{"formula": "cubic elemental manganese", "sg": "Im-3m", "case": "at 6 GPa", "xc": "MEAM (force field)", "average volume per atom [Å^3/atom]": 12, "experiment": "Mn (I-43m) at ambient pressure: volume = 12.21 Å³/atom (298 K, diffraction)"}
{"formula": "RbCa4AsO3", "sg": "P-6m2", "xc": "PET-OMat-S (machine-learned potential)", "average volume per atom [Å^3/atom]": 25}